## Sc4Nb3Se (Cmmm)
rev-vdW-DF2 results
density of states within about 0.2 eV of the Fermi level: 0.984 states/eV per atom

## Cu2HgZrSe2Te2 (No. 42)
r²SCAN+D3(BJ) results
volume: 26.8 Å³/atom

## SrGaN (P4/nmm), -3% uniaxial strain along [100]
optB88-vdW results
density of states within about 0.2 eV of the Fermi level: 0.168 states/eV per atom
energy relative to the unstrained cell: 5.098 meV/atom
uniaxial stress, positive in tension: -2.970 GPa

## Mg2Zn3S4Te (No. 160), +0.75% (0001) biaxial strain
hybrid DFT (HSE06) results
strain normal to the (0001) plane: -0.455 %

## Mg2Cd2ZnSe5 (No. 44)
PET-MAD-S 1.6 (machine-learned potential) results
bulk modulus: 50 GPa

## Mg3AsBr3 (No. 6)
DFT (r2SCAN) results
lowest optical phonon at the zone centre (negative if imaginary): 38.36 cm⁻¹
mean electronic relative permittivity: 3.570
long-wavelength refractive index (mean over directions): 1.889

## NaBC (P63/mmc), +3% biaxial strain in the (0001) plane, other dimensions held
r²SCANh results
calculated smallest direct gap: 2.052 eV

## CdZnTe2 (No. 122)
DFT (r2SCAN) results
highest zone-centre vibration of the computed cell: 175.0 cm⁻¹

## TaSnS3Te (P3m1)
rev-vdW-DF2 results
remark: without LO-TO splitting
highest zone-center phonon: 375 cm-1

## Mg3YAu4 (No. 123)
DFT (r2SCAN) results
formation energy: -0.68 eV/atom

## B1 strontium oxide, uniaxial [110] strain of -0.5%
DFT-PBEsol results
volume: 16.8 Å³/atom
lab value: unstrained SrO (Fm-3m): volume 17.19 Å³/atom (298 K, diffraction)

## SnZrSi2O7 (No. 5), in the unit cell of SnZrGe2O7
hybrid DFT (HSE06) results
calculated smallest direct gap: 4.225 eV

## Zr2TiCu (No. 123), +1% (100) biaxial strain
SCAN results
density of states within about 0.2 eV of the Fermi level: 0.764 states/eV per atom
mean Fermi velocity: 2.931 10⁵ m/s

## LiLaTe2 (No. 156), in the unit cell of LiYTe2
DFT (r2SCAN) results
calculated smallest direct gap: 1.959 eV

## tin monoxide (No. 31), +2.4% shear, axes [100] and [001]
rVV10 results
lowest optical phonon at the zone centre (negative if imaginary): 93.45 cm⁻¹

## Pb4SnS4Se (No. 166)
GAM results
remark: without LO-TO splitting
highest zone-center phonon: 215 cm-1

## tungsten digermanide (No. 139), uniaxial [100] strain of +0.75%
BEEF-vdW results
density of states within about 0.2 eV of the Fermi level: 0.303 states/eV per atom
mean Fermi velocity: 4.415 10⁵ m/s
energy relative to the unstrained cell: 0.624 meV/atom
uniaxial stress, positive in tension: 1.927 GPa

## Ta2PtAl3 (P63/mmc), on the lattice of Ta2NiAl3
r²SCAN+rVV10 results
density of states within about 0.4 eV of the Fermi level: 0.326 states/eV per atom

## Rh2ZnIn (P4/mmm), +2% biaxial strain in the (110) plane, other dimensions held
mBEEF results
calculated band gap: 0.00 eV

## PdCuGa4 (No. 123)
DFT-PBEsol results
resistivity times mean free path, ρλ (along c): 9.743 10⁻¹⁶ Ω m²

## MnNiAl (No. 129)
hybrid DFT (HSE06) results
lowest optical phonon at the zone centre (negative if imaginary): 149.8 cm⁻¹

## KNa2InCl6 (R-3)
DFT-PBEsol results
shear modulus (Hill average): 8.65 GPa
Young's modulus (Hill average): 22.62 GPa
elastic constant C11: 29.40 GPa
elastic constant C12: 13.47 GPa
elastic constant C13: 14.53 GPa

## Zr2ZnAl (No. 65)
PET-OMAD-S (machine-learned potential) results
lowest optical phonon at the zone centre (negative if imaginary): -40.92 cm⁻¹

## MgCd4Se3Te2 (No. 160)
r²SCAN+D4 results
calculated smallest direct gap: 0.814 eV